{"compound": "Br3Cl3Cs2Os", "space_group": "Fmm2", "method": "MACE-MPA-0 (machine-learned potential)", "formation enthalpy [eV atom⁻¹]": -1.23}
{"compound": "AsLi2Na", "space_group": "Fm-3m", "method": "PBEsol", "remark": "without LO-TO splitting", "highest phonon wavenumber at q = 0 (without LO–TO splitting) [cm⁻¹]": 357}
{"compound": "α-AlLiO2", "system": "+1.2% (0001) biaxial strain", "method": "PBEsol", "cell parameter a [angstrom]": 2.837, "length of lattice vector c [angstrom]": 14.14, "crystallographic density Dx [g/cm^3]": 3.331, "⟨dNN⟩ [angstrom]": 1.975, "minimum first-shell distance around Li [angstrom]": 2.117, "longest Li bond length in the first coordination shell [angstrom]": 2.117, "experiment": "unstrained AlLiO2 (α, R-3m): a = 2.8, c = 14.216 Å, density = 3.401 g/cm³"}
{"compound": "Fe2Ni9Pt", "space_group": "Cmmm", "system": "uniaxial strain ε = -0.8% along [100]", "method": "PBEsol", "mean atomic volume [Å3/atom]": 10.9}
{"compound": "BeMgSe4", "space_group": "P21/c", "method": "PBE", "calculated E_gap [eV]": 1.31}
{"compound": "SnGeSeTe", "space_group": "R3m", "method": "PBEsol", "calculated lowest direct band-gap energy E_dir [eV]": 0.232}
{"compound": "GaSe", "system": "ultrathin sheet", "method": "PBEsol", "remark": "without LO-TO splitting", "highest phonon wavenumber at q = 0 (without LO–TO splitting) [cm⁻¹]": 313}
{"compound": "Sn3ZrS4Se4", "space_group": "P-3m1", "method": "GLLB-SC", "CBM effective mass [m_0]": 0.50}
{"compound": "L12 Ni3Si", "method": "PBE", "polycrystalline Poisson's ratio ν (Hill average)": 0.288, "polycrystalline P-wave velocity [km/s]": 6.703, "polycrystalline transverse sound velocity [km/s]": 3.659, "elastic-constant Debye temperature TD [K]": 550.1}
{"compound": "GeS", "space_group": "R3m", "system": "+1.5% (0001) biaxial strain, out-of-plane dimension fixed", "method": "LDA", "⟨dNN⟩ [angstrom]": 2.562, "minimum first-shell distance around S [angstrom]": 2.562, "longest S bond length in the first coordination shell [angstrom]": 2.829}
{"compound": "HgGaSn2O6", "space_group": "R3", "system": "+3% biaxial strain in the (0001) plane", "method": "PBE", "electronic density of states near the Fermi level (within about 0.2 eV) [states/eV per atom]": 0.111}
{"compound": "AsB3P2", "space_group": "I-4m2", "system": "uniaxial strain ε = -0.5% along [100]", "method": "HSE06@PBE", "calculated lowest direct band-gap energy E_dir [eV]": 1.828}
{"compound": "CNZr2", "space_group": "P4/mmm", "system": "P4/mmm-ordered, unlike-pair fraction 22%", "method": "PBEsol", "electronic density of states near the Fermi level (within about 0.4 eV) [states/eV per atom]": 0.260}
{"compound": "GaInN2", "space_group": "P3m1", "method": "PBE", "elastic stiffness c33 [GPa]": 284.8, "elastic stiffness c44 [GPa]": 59.13, "polycrystalline Poisson's ratio ν (Hill average)": 0.285, "empirically predicted hardness HV [GPa]": 10.48, "polycrystalline P-wave velocity [km/s]": 6.035, "polycrystalline transverse sound velocity [km/s]": 3.307}
{"compound": "HgSe", "space_group": "P63mc", "method": "PET-OMat-S+D3(BJ) (machine-learned potential)", "mean atomic volume [Å3/atom]": 29.5, "experiment": "HgSe (F-43m): volume = 28.15 Å³/atom (diffraction)"}
{"compound": "Al2As3BiIn2", "space_group": "Pm", "method": "PET-MAD-S 1.6 (machine-learned potential)", "B0 [GPa]": 55}
{"compound": "GaInPSb", "space_group": "Pmm2", "method": "PBEsol+D3(BJ)", "remark": "without LO-TO splitting", "highest phonon wavenumber at q = 0 (without LO–TO splitting) [cm⁻¹]": 316}
{"compound": "SSn", "space_group": "Pnma", "system": "+3% (100) biaxial strain", "method": "PBEsol", "cell parameter a [angstrom]": 10.89, "length of lattice vector b [angstrom]": 4.106, "length of lattice vector c [angstrom]": 4.354, "crystallographic density Dx [g/cm^3]": 5.143, "⟨dNN⟩ [angstrom]": 2.633, "minimum first-shell distance around S [angstrom]": 2.633, "experiment": "SSn (Pnma): a = 11.19, b = 3.98, c = 4.33 Å (295 K, synchrotron powder XRD, on the paper's own axes); unstrained SSn (Pnma): density = 5.08 g/cm³ (288 to 298 K)"}
{"compound": "rocksalt NZr", "system": "uniaxial strain ε = -2.4% along [001]", "method": "optB86b-vdW", "mean atomic volume [Å3/atom]": 11.8, "experiment": "unstrained NZr (Fm-3m): volume = 11.99 Å³/atom (diffraction)"}
{"compound": "Fe7Pt8Ni", "space_group": "Cmmm", "system": "-1% biaxial strain in the (001) plane", "method": "PBEsol", "electronic density of states near the Fermi level (within about 0.4 eV) [states/eV per atom]": 0.883, "spin polarization ratio near the Fermi energy [%]": -30.63, "largest atomic spin magnetic moment [μ_B]": 2.879, "energy relative to the unstrained structure [meV/atom]": 4.263, "mean in-plane stress σ∥ (positive = tensile) [GPa]": -4.971}
{"compound": "BiCo4In", "space_group": "P-6m2", "method": "SCAN", "net magnetic moment μ [μB per atom]": 0.85}
{"compound": "Ca3O6W", "space_group": "R-3", "method": "r2SCAN", "cell parameter a [angstrom]": 9.389, "length of lattice vector c [angstrom]": 11.00, "crystallographic density Dx [g/cm^3]": 4.745, "⟨dNN⟩ [angstrom]": 2.046, "minimum first-shell distance around W [angstrom]": 1.933, "longest W bond length in the first coordination shell [angstrom]": 1.940}
{"compound": "BCoFe", "space_group": "Amm2", "system": "uniaxial strain ε = +3% along [100]", "method": "PBE", "cell parameter a [angstrom]": 7.310, "length of lattice vector b [angstrom]": 4.170, "length of lattice vector c [angstrom]": 7.042, "crystallographic density Dx [g/cm^3]": 7.772, "⟨dNN⟩ [angstrom]": 2.106, "minimum first-shell distance around Fe [angstrom]": 2.139}
{"compound": "GeSi3", "space_group": "P-4m2", "system": "-1.5% (100) biaxial strain", "method": "MACE-MPA-0 (machine-learned potential)", "remark": "without LO-TO splitting", "highest phonon wavenumber at q = 0 (without LO–TO splitting) [cm⁻¹]": 419, "experiment": "Si0.75Ge0.25 (diamond-type random alloy, Fd-3m): highest zone-centre phonon = 502 cm⁻¹ (film, 300 K, Raman scattering)"}
{"compound": "HfTa", "space_group": "P4/mmm", "system": "fixed NbTa cell", "method": "PBEsol", "calculated E_gap [eV]": 0.00}
{"compound": "CHf2N2Zr", "space_group": "Imm2", "method": "PBEsol", "mean atomic volume [Å3/atom]": 11.8}
{"compound": "MnS", "space_group": "Fm-3m", "method": "PBE", "remark": "not the ground state", "net magnetic moment μ [μB per atom]": 2.09}
{"compound": "H3NaNbO", "space_group": "P-1", "system": "external pressure of 9 GPa", "method": "PBE", "electronic density of states near the Fermi level (within about 0.4 eV) [states/eV per atom]": 0.224}
{"compound": "CePtSi2", "space_group": "Cmcm", "system": "-1% (100) biaxial strain", "method": "PBE", "net magnetic moment μ [μB per atom]": 0.08}
{"compound": "HfO8Ti2Zr", "space_group": "Pmm2", "method": "PBEsol", "mean atomic volume [Å3/atom]": 12.7}
{"compound": "Fe2Co21B6", "space_group": "Fm-3m", "method": "rSCAN", "mean atomic volume [Å3/atom]": 9.6}
{"compound": "BiNa3O4", "space_group": "Cmmm", "system": "-1.6% (001) biaxial strain", "method": "PET-OMat-S (machine-learned potential)", "mean atomic volume [Å3/atom]": 13.2, "experiment": "unstrained BiNa3O4 (P2/c): volume = 13.08 Å³/atom (diffraction)"}